Within GGA-PBEsol, yttrium hypocarbide electride (space group R-3m) (compare: elements) is found to have a volume in PBEsol of 22.30 Å³ per atom, a formation energy in PBEsol of -0.331 eV per atom and a largest moment on an atom in PBEsol of 0.04 μB. Measurements on it find a volume of 22.71 Å³/atom (diffraction). Within RPBE, the (110) surface of La3Co4Si4 (space group I-43m) is found to have an adsorption energy of Cl by RPBE of -2.41 eV. Within r²SCAN, Hg2CdSe3 (space group Cc) is found to have a calculated band gap of 0.0 eV. Within DD-r²SCANH with spin-orbit coupling, BaLa4Ti4O15 (space group P3c1) is found to have an excess of the least direct gap over the band gap by DD-r2SCANH of 0.03 eV. The (112) surface plane of paramelaconite (Cu4O3) was studied in r²SCAN, where its adsorption energy of OH by r2SCAN equals -0.23 eV, its adsorption energy of OOH by r2SCAN equals 3.12 eV and its adsorption energy of OH less that of OOH by r2SCAN equals -3.353 eV. Within r²SCAN, BaSnSi3O9 (space group P-6c2) is found to have a shear modulus of 55 GPa and a Young's modulus of 143 GPa. Sc6Mg2N (space group Fm-3m) was studied in r²SCAN, where its shear modulus equals 47 GPa and its Young's modulus equals 114 GPa. Ca3AsN (space group Pm-3m) was studied in r²SCAN, where its density equals 3.27 g/cm³, its energy above competing phases equals 6 meV/atom and its cohesive energy equals 4.08 eV/atom. Within band alignment in G0W0 (on r²SCAN's bands), MgAs2O6(10-12) surface (space group P-31m) is found to have an ionisation energy by G0W0 of 9.93 eV and an electron affinity by G0W0 of 3.68 eV. AgMgGaTe3 (space group Cm) was studied in HSE06, where its energy of formation equals -0.6 eV per atom. Ag(TeO3)Cl (space group P-1) was studied in r²SCAN+rVV10, where its net moment equals 0.0 μB per atom. Ni4Si (space group I4/m) was studied in r²SCAN, where its bulk modulus equals 238 GPa. Sr2NiScPO3 (space group P4/nmm) was studied in r²SCAN, where its shear modulus equals 56 GPa and its Young's modulus equals 141 GPa. Within r²SCAN, LiMnHfSe4 (space group Imma) is found to have a bulk modulus of 47 GPa. Within r²SCAN, Sc5Ge2(111) surface (space group C2/c) is found to have an adsorption energy of whole NH3 in r2SCAN of -1.17 eV. CuGa2AsTe2 (space group I-4m2) was studied in HSE06, where its calculated least direct gap equals 0.93 eV. Within r²SCAN, Mn3Ge (space group Cmcm) is found to have a shear modulus of 48 GPa and a Young's modulus of 119 GPa. Within r²SCAN+rVV10, In4SnS8 (stannum indium sulfide) (space group R3m) is found to have a volume of 23 Å³ per atom. Within r²SCAN, a neutral Nb vacancy in Ba3CaNb2O9 (space group P-3m1) is found to have a change of the net moment by a vacancy of 1 μB. Within r²SCAN+rVV10, Ag3BiTe4 (space group R3m) is found to have a net moment of 0.0 μB per atom. Within r²SCAN, ZnSn2O5 (space group Cmcm) is found to have a bulk modulus of 160 GPa. AgCd2InS4 (space group I-42m) was studied in r²SCAN, where its density equals 4.79 g/cm³, its energy above competing phases equals 2 meV/atom and its cohesive energy equals 3.08 eV/atom. ThSnN (space group P4/nmm) was studied in r²SCAN, where its bulk modulus equals 77 GPa. Within r²SCAN+rVV10, Mg2Ti3O8 (space group P6_3mc) is found to have a volume of 11 Å³ per atom.